DFT results

SrMg2Al2N4(1 2 0) surface in P4/m, another cut / DFT-r2SCAN (remark: may be polar) / E_surf 1.63 J m⁻²
Zn4BeS5 in I-4m2 / DFT-r2SCAN / calculated band gap 3.10 eV
Fe3Pd5 in Cmmm / DFT-r2SCAN / density 10.32 g cm⁻³ / formation energy ΔE_cp relative to the most competing phases 19 meV per atom / energy of cohesion 4.45 eV atom⁻¹ / N(E_F) 0.61 per eV per atom
Th3Au3Pb4 in I-43d / DFT-r2SCAN / average volume per atom 26.6 A^3/atom
LaScGe in I4/mmm, (001) surface / DFT-r2SCAN / E_surf 0.61 J m⁻²
WPt in P4/mmm / DFT-PBEsol / K_0 325 GPa
Fe2MnGe in P21/m / DFT-r2SCAN / magnetization M 2.15 μB/atom; vs lab value: Fe2MnGe (hexagonal DO19, P63/mmc): saturation moment per atom = 1.255 μB (5 K, vibrating sample magnetometry)
Ni2RuMoRe2O11F in Amm2 / DFT-r2SCAN / average volume per atom 10.8 A^3/atom
Tm2RhGe2 in C2/m / DFT-r2SCAN / density 9.88 g cm⁻³ / formation energy ΔE_cp relative to the most competing phases -5 meV per atom / N(E_F) 0.38 per eV per atom
monocalcium aluminate (CaAl2O4) in P21/m / DFT-HSE06 / calculated minimum direct band gap 6.45 eV / density 3.49 g cm⁻³; vs lab value: CaAl2O4 (P21/c): density = 2.98 g/cm³ (printed as relative density)
Lu2RuAl(2 1 0) surface in Fm-3m / DFT-r2SCAN / E_surf 1.46 J m⁻²
Sn2WO5 in P21/c / r2SCAN+rVV10 / G-modulus 18 GPa / elastic modulus 45 GPa
Ni3CoTe8 in P2/m / DFT-r2SCAN / density 7.52 g cm⁻³ / formation energy ΔE_cp relative to the most competing phases 65 meV per atom / energy of cohesion 3.22 eV atom⁻¹ / N(E_F) 0.38 per eV per atom
PdGa5Al3O14 in R3 / DD-r2SCANH with spin-orbit coupling / DD-r²SCANH direct–fundamental gap difference E_g,dir − E_g 0.09 eV
kesterite Cu2ZnGeTe4 / r2SCAN+rVV10 / E_f -0.21 eV atom⁻¹
La2TiO5 in Pnma / DFT-HSE06 / average volume per atom 15.4 A^3/atom; vs lab value: volume = 15.46 Å³/atom (293 K, diffraction)
palladium dioxide (PdO2) in Pnma / DFT-r2SCAN / density 6.98 g cm⁻³ / formation energy ΔE_cp relative to the most competing phases 11 meV per atom / energy of cohesion 3.70 eV atom⁻¹; vs lab value: PdO2 (rutile, P42/mnm): density = 7.44 g/cm³ (powder, pycnometric)
CsGa3Th3Te3 in P-31m / DFT-r2SCAN / density 6.95 g cm⁻³ / formation energy ΔE_cp relative to the most competing phases -1 meV per atom / energy of cohesion 4.52 eV atom⁻¹ / N(E_F) 0.21 per eV per atom
Rh2Pd6ZnIn7(1 1 0) surface in Fd-3m / DFT-r2SCAN / r2SCAN energy change on adsorption of H2 without dissociation -0.45 eV
RaAg2GeS4 in I222 / r2SCAN+rVV10 / average volume per atom 24.2 A^3/atom
YScN2 in R-3m, H at an interstitial site / the study of a defect (r2SCAN, against HSE06's band edges) / ΔE_f of the defect at midgap under optimal growth conditions for its formation 0.54 eV
Pb4TiO6 in Cc / DFT-HSE06 / calculated band gap 3.31 eV
Si7C7H in P-3m1 / r2SCAN+rVV10 / E_f -0.29 eV atom⁻¹
Ba3H2Si2O6 in P-3m1 / G0W0@r2SCAN / quasi-particle gap from single-shot GW 6.88 eV